DFT results

crystal	space group	case	theory	remark	result	observed
monoclinic ordered MoS₁.₅Se₀.₅	No. 6	-	r2SCAN+D3(BJ)	-	cell length a 5.544 Å; unit-cell parameter b 3.204 Å; c 6.524 Å	-
orthorhombic AlY₂N₃	No. 71	-	DFT-PBE	-	cell length a 3.266 Å; unit-cell parameter b 4.837 Å; c 9.797 Å; crystallographic density Dx 5.295 g/cm³; mean nearest-neighbour (NN) spacing 2.243 Å; average distance from Y to its 6 nearest neighbors 2.392 Å	-
tetragonal titanium(III) nitride	No. 139	F substituting for N, under +0.75% of biaxial strain in the (001) plane, 1 in 16	DFT-PBEsol	-	cell length a 2.997 Å; c 4.219 Å; average distance from the impurity site to the 6 nearest atoms 2.301 Å; relative change in volume per atom 0.674 %	-
trigonal Cd₂CaP₂	No. 164	Al substituting for Cd, 1 in 12	DFT-PBEsol	-	cell length a 4.269 Å; c 6.851 Å; average distance from the impurity site to the 7 nearest atoms 2.742 Å; relative change in volume per atom -0.264 %	-
Ti6InAlC2	P4/mmm	-	DFT-PBEsol	-	cell length a 4.170 Å; c 8.332 Å	-
BaCd2Sb2	P-3m1	-	DFT-PBEsol	-	cell length a 4.760 Å; c 7.976 Å; crystallographic density Dx 6.425 g/cm³; mean nearest-neighbour (NN) spacing 2.988 Å; smallest interatomic separation 2.870 Å	a = 4.77, c = 8.08 Å (single crystal, single-crystal X-ray diffraction)
hexagonal RhFeGe	No. 189	-	DFT-PBEsol	-	cell length a 6.441 Å; c 3.460 Å; crystallographic density Dx 9.272 g/cm³; mean nearest-neighbour (NN) spacing 2.463 Å; average distance from Ge to its 9 nearest neighbors 2.524 Å	-
tetragonal ordered Ga₀.₈₇₅Al₀.₁₂₅P	No. 115	C substituting for P (site 4 of 4), 6.25% C	DFT-PBEsol	-	cell length a 3.811 Å; c 21.49 Å; average distance from the impurity site to the 4 nearest atoms 2.008 Å; relative change in volume per atom -3.201 %	-
MgHg4Te5	I-4m2	Sb substituting for Te (site 2 of 3), 20% Sb	DFT-PBEsol	-	cell length a 4.533 Å; c 33.06 Å; average distance from the impurity site to the 4 nearest atoms 2.773 Å; relative change in volume per atom -1.163 %	-
monoclinic NiPdGeSi	No. 11	-	DFT-PBEsol	-	cell length a 5.406 Å; unit-cell parameter b 3.428 Å; c 5.997 Å; crystallographic density Dx 7.946 g/cm³; mean nearest-neighbour (NN) spacing 2.359 Å; interaxial angle β in the conventional cell 90.35 deg	-
triclinic Al₂Ga₄InSb₇	No. 1	-	DFT-PBE	-	cell length a 4.441 Å; unit-cell parameter b 7.679 Å; c 13.31 Å	-
delta-SnAu	-	-	DFT (LDA)	-	cell length a 4.300 Å; c 5.506 Å	a = 4.31, c = 5.51 Å (NiAs type)
hexagonal diiron phosphide	-	Se substituting for P (site 2 of 2), 1 in 9	DFT-PBE	-	cell length a 5.807 Å; c 3.471 Å; average distance from the impurity site to the 9 nearest atoms 2.375 Å; relative change in volume per atom 1.403 %	-
zinc-blende AlP	F-43m	-	DFT-PBEsol	-	cell length a 5.467 Å	a = 5.467 Å
hexagonal MoTaS₄	No. 187	Cl substituting for S (next to 3 Ta), under -1% of biaxial strain in the (0001) plane, 6.25% Cl	PBE+D3(BJ)	-	cell length a 3.194 Å; c 12.10 Å; average distance from the impurity site to the 3 nearest atoms 2.529 Å; relative change in volume per atom 0.562 %	-
hexagonal Ga₃Hf₅	No. 193	Ge substituting for Ga, 8.33% Ge	DFT-PBEsol	-	cell length a 7.940 Å; c 5.612 Å; average distance from the impurity site to the 11 nearest atoms 2.935 Å; relative change in volume per atom -0.294 %	-
monoclinic Sn₃HfO₈	No. 12	N substituting for O (site 3 of 3), 4.17% N	DFT-PBE	-	cell length a 9.705 Å; unit-cell parameter b 6.497 Å; c 4.852 Å; average distance from the impurity site to the 3 nearest atoms 2.138 Å; relative change in volume per atom 0.631 %	-
rhombohedral HfSnGe₂	No. 160	As substituting for Ge (next to 3 Hf and 1 Sn), 25% As	DFT-PBE	-	cell length a 4.327 Å; c 21.74 Å; average distance from the impurity site to the 4 nearest atoms 2.686 Å; relative change in volume per atom -0.408 %	-
AlGa2P2As	Imm2	-	DFT-PBEsol	-	cell length a 3.901 Å; unit-cell parameter b 11.71 Å; c 5.521 Å; crystallographic density Dx 3.994 g/cm³; mean nearest-neighbour (NN) spacing 2.372 Å; average distance from Al to its 4 nearest neighbors 2.400 Å	-
tetragonal Y₂AsBr₃	No. 123	-	DFT-PBEsol	-	cell length a 5.673 Å; c 5.521 Å; crystallographic density Dx 4.603 g/cm³; mean nearest-neighbour (NN) spacing 2.786 Å; average distance from Y to its 6 nearest neighbors 2.811 Å	-
GdS	Fm-3m	-	DFT-PBEsol	not the ground state	cell length a 5.524 Å; crystallographic density Dx 7.462 g/cm³; mean nearest-neighbour (NN) spacing 2.762 Å; smallest interatomic separation 2.762 Å	a = 5.56 Å (NaCl structure), density = 7.26 g/cm³ (cubic)
hexagonal tantalum(III) nitride	No. 194	P substituting for N, 1 in 18	DFT (r2SCAN)	-	cell length a 2.979 Å; c 5.698 Å; average distance from the impurity site to the 6 nearest atoms 2.344 Å; relative change in volume per atom 2.867 %	-
monoclinic Ga₃P₂As	No. 8	-	DFT-PBE	-	cell length a 13.09 Å; unit-cell parameter b 3.949 Å; c 11.17 Å; interaxial angle β in the conventional cell 115.2 deg	-
orthorhombic Ga₃Rb	No. 22	-	DFT-PBE	-	cell length a 9.090 Å; unit-cell parameter b 9.097 Å; c 15.25 Å	-